We ran GFN1-xTB (tight binding) on Pb$_{2}$SeTe (space group R$\bar{3}$m) ((0001)-plane biaxial strain: +0.5%) (remark: without LO-TO splitting) and found that its top optical phonon is 167 cm⁻¹.
We ran r2SCAN meta-GGA on Lu$_{2}$AgTl (space group Fm$\bar{3}$m) (under 4.5 GPa) and found that its computed band gap is 0.00 eV.
We ran SevenNet-l3i5+D3(BJ) (machine-learned potential) on MgNiTi2O6 (space group R3) (remark: without LO-TO splitting) and found that its top optical phonon is 678 cm⁻¹.
When Mn$_{2}$CoNi (space group P4/mmm) is calculated with PET-OMat-S (machine-learned potential), the lowest optical phonon at the zone centre (negative if imaginary) is 183.1 cm⁻¹.
We ran PBE+D3(BJ) on Sn$_{3}$GeS$_{8}$ (space group P2/m) and found that its mean electron mass is 0.51 electron masses.
We ran CHGNet 0.3.0 (machine-learned potential) on CaBi$_{2}$O$_{4}$ (space group Cmcm) and found that its volume is 15.9 Å³ per atom.
When Ga$_{2}$Al$_{3}$NP$_{4}$ (space group Cm) ((100)-plane biaxial strain: -1.5%) is calculated with DFT (PBEsol), the lattice constant a is 12.31 Å, the lattice constant b is 3.650 Å, the lattice constant c is 8.968 Å, the density is 3.389 g/cm³, the mean distance to the nearest neighbour is 2.172 Å and the shortest distance from N to its first shell of neighbours is 1.915 Å.
When GaAlN$_{2}$ (space group Cm) ((010) in-plane biaxial strain of +2%, no out-of-plane cell relaxation) is calculated with DFT (PBE), the hole mass (harmonic mean over directions) is 0.578 m_e, the energy relative to the unstrained cell is 11.66 meV/atom and the mean in-plane stress, positive in tension is 8.187 GPa.
When TiSiC$_{2}$ (space group R3m) ((0001)-plane biaxial strain: +1.5%) is calculated with DFT (PBEsol), the volume is 11.8 Å³ per atom.
Measurements on Mo2Se3Te (alloy, P63/mmc) find an optical gap of 1.42 eV (1 layer, photoluminescence peak). When Mo2Se3Te (space group P3m1) is calculated with GW (G0W0@PBE) (remark: doubtful), the computed band gap is 0.78 eV.
When Pb$_{2}$TiSnO$_{6}$ (space group P4/mmm) is calculated with HSE06 hybrid DFT, the computed band gap is 3.08 eV.
We ran DFT (PBE) on Sn3Al (space group P-6m2) and found that its energy of formation is 0.14 eV per atom.
We ran DFT (PBEsol) on IrRhAl2 (space group P4/mmm) (+1% biaxial strain in the (001) plane) and found that its density of states within about 0.2 eV of the Fermi level is 0.282 states/eV per atom, its mean Fermi velocity is 4.395 10⁵ m/s, its energy relative to the unstrained cell is 3.047 meV/atom and its mean in-plane stress, positive in tension is 3.768 GPa.
We ran DFT-LDA on CdZnO2 (space group P-4m2) and found that its volume is 13.4 Å³ per atom.
We ran r2SCAN meta-GGA on Li$_{2}$TaNbO$_{6}$ (space group R3) (remark: doubtful: it includes the strain energy of another functional's geometry) and found that its energy of formation is -2.84 eV per atom.
When Ba$_{2}$SnTiO$_{6}$ (space group P4/mmm) is calculated with DFT (PBEsol), the volume is 13.3 Å³ per atom.
We ran DFT (PBE) on Y2CoSb2 (space group P63/mmc) and found that its largest spin moment on one atom is 0.980 μB.
We ran DFT (PBEsol) on Hf6C5 (space group C2/m) (+1.6% biaxial strain in the (001) plane) and found that its volume is 13.7 Å³ per atom.
As measured, unstrained PbRe2O6 (rhombohedral phase I, R-3m) has a = 10.37, c = 11.118 Å (300 K, hexagonal setting, powder XRD). We ran DFT (PBE) on PbRe$_{2}$O$_{6}$ (space group R$\bar{3}$m) (uniaxial [0001] strain of -2.4%) and found that its lattice constant a is 10.60 Å, its lattice constant c is 11.04 Å, its density is 9.396 g/cm³, its mean distance to the nearest neighbour is 1.994 Å, its shortest distance from Re to its first shell of neighbours is 1.879 Å and its longest distance from Re to its first shell of neighbours is 2.071 Å.
We ran rev-vdW-DF2 on PtOTe (space group P3m1) and found that its volume is 16.5 Å³ per atom.
When Cu$_{2}$InAlO$_{4}$ (space group P$\bar{3}$m1) is calculated with rSCAN, the energy of formation is -1.69 eV per atom.
We ran DFT (PBE) on FeRu (space group P4/mmm) (uniaxial [100] strain of -1%) (remark: doubtful) and found that its lowest optical phonon at the zone centre (negative if imaginary) is 118.9 cm⁻¹.
When a 2D sheet of CeOTe is calculated with r2SCAN meta-GGA (remark: doubtful), the work function is 5.54 eV.
We ran DFT (PBE) on BaSrZr$_{2}$O$_{6}$ (space group Amm2) (applied [100]–[010] shear of +1.12%) and found that its mean electron mass is 0.56 electron masses.
When MgAl3 (space group Cmmm) (-1.5% biaxial strain in the (001) plane) is calculated with PBE+D4 (remark: doubtful), the energy relative to the unstrained cell is 3.147 meV/atom.
When YTaO$_{4}$ (yttrium tantalate) (space group P$\bar{4}$m2) (under 6 GPa) is calculated with DFT (PBE) (remark: doubtful), the mean electron mass is 0.66 electron masses.
We ran PET-OMAD-S (machine-learned potential) on Hf4Sn2SiGeO16 (space group P-4m2) (-3% uniaxial strain along [100]) (remark: doubtful: the cells may differ in a second way, such as a distortion that only some of them made, so their differences needn't come from the stated change) and found that its energy relative to the unstrained cell is 7.650 meV/atom and its uniaxial stress, positive in tension is -7.978 GPa.
Measurements on unstrained CsPbBr3 (Pm-3m) find a volume of 40.45 Å³/atom (diffraction). We ran AM05 on cubic cesium lead bromide (space group Pm$\bar{3}$m) ((111)-plane biaxial strain: -1%) and found that its volume is 41.7 Å³ per atom.
When NiSi$_{2}$ (nickel disilicide) (space group I4/mcm) ((001)-plane biaxial strain: +1.6%) is calculated with DFT-LDA, the density of states within about 0.2 eV of the Fermi level is 0.334 states/eV per atom, the energy relative to the unstrained cell is 7.494 meV/atom and the mean in-plane stress, positive in tension is 5.997 GPa.
We ran MACE-MPA-0 (machine-learned potential) on HfGe$_{2}$Si$_{3}$N$_{8}$ (space group Pm) and found that its volume is 12.2 Å³ per atom.
When Cr5P4I4 (space group P3m1) is calculated with SevenNet-l3i5 (machine-learned potential), the elastic constant C44 is 12.88 GPa.
We ran DFT (PBE) on ScVAlAs (space group Pm) (applied [100]–[010] shear of +3.38%) and found that its density of states within about 0.2 eV of the Fermi level is 0.485 states/eV per atom.